Simulation summary

* L10 CuAu, +1% biaxial strain in the (001) plane: revPBE+D3(BJ) density of states within about 0.2 eV of the Fermi level 0.312 states/eV per atom, mean Fermi velocity 11.40 10⁵ m/s
* ordered In0.5Ga0.25Al0.25As (P-4m2, #115): DFT-PBEsol (remark: without LO-TO splitting) highest zone-center phonon 354 cm-1
* trigonal Zn$_{2}$SrSb$_{2}$ (P$\bar{3}$m1, No. 164), at 1 GPa: MACE-MPA-0 (machine-learned potential) volume 27.3 Å³/atom [experiment: Zn2SrSb2 (P-3m1) at ambient pressure: volume 27.06 Å³/atom (diffraction)]
* defect chalcopyrite cadmium indium selenide, +3.6% biaxial strain in the (100) plane, other dimensions held: DFT-PBE mean distance to the nearest neighbour 2.669 Å, shortest distance from In to its first shell of neighbours 2.659 Å, longest distance from In to its first shell of neighbours 2.662 Å
* CdZnIn4O8 (F-43m): RPBE electron effective mass 0.15 m_e
* orthorhombic ZrAl$_{2}$MgO$_{6}$ (Imm2, No. 44): DFT-PBEsol volume 9.5 Å³/atom
* monoclinic Y$_{2}$GeSiO$_{7}$ (Cm, No. 8), -0.75% biaxial strain in the (010) plane: DFT-PBE electron effective mass 0.49 m_e
* orthorhombic NiCo$_{2}$RuSi$_{8}$ (Pmmm, No. 47): DFT-PBEsol volume 13.1 Å³/atom